Formula & Symmetry & Theory & Remark & Highest zone-center phonon [cm-1] & experiment \\
\hline
t-ZrO$_{2}$ & - & DFT-r2SCAN & without LO-TO splitting & 647 & highest zone-centre phonon 648 cm⁻¹ (tetragonal, powder, Raman spectroscopy) \\
KTl$_{2}$InF$_{6}$ & Fm$\bar{3}$m & DFT-HSE06 & without LO-TO splitting & 513 & - \\